ordered In0.75Ga0.25Te0.25Se0.75 in Pm was studied in DFT-PBEsol (remark: doubtful: it relaxed to a cell whose proportions differ from the given one's by over 8%), where its volume equals 25.9 Å³ per atom. PO2 in C2 was studied in rVV10, where its volume equals 15.7 Å³ per atom. Within MACE-MPA-0+D3(BJ) (machine-learned potential), Ba2TaNbO7 in Cm is found to have a volume of 20.7 Å³ per atom. Within PET-OMat-S (machine-learned potential), ordered Sn0.25Ge0.75O2 in C2/m is found to have a volume of 10.4 Å³ per atom. Within r2SCAN+rVV10, 3R-tungsten disulphide in R3m (uniaxial strain ∥ [11-20]: +1%) is found to have a volume of 18.2 Å³ per atom. Experimentally, unstrained WS2 (R3m) has a volume of 17.74 Å³/atom (diffraction). Within PET-OMAD-S (machine-learned potential), SnGeO4 in Cmmm is found to have a volume of 10.8 Å³ per atom. Within DFT-PBEsol, LaLu5WO12 in P1 is found to have a volume of 13.1 Å³ per atom. Within DFT (LDA), YBiSbInO6 in R3 (at 2 gigapascals) is found to have a volume of 14.3 Å³ per atom. Within DFT-PBEsol, RbKAuAs in P21/m is found to have a volume of 30.3 Å³ per atom. Within CHGNet 0.3.0 (machine-learned potential), ZrFe5 in F-43m (at 5 gigapascals) is found to have a volume of 12.8 Å³ per atom. wolframite-type ScNbO4 in P2/c was studied in DFT (r2SCAN), where its volume equals 11.6 Å³ per atom. Ba3SSe2 in Immm was studied in r2SCAN-L, where its volume equals 35.0 Å³ per atom.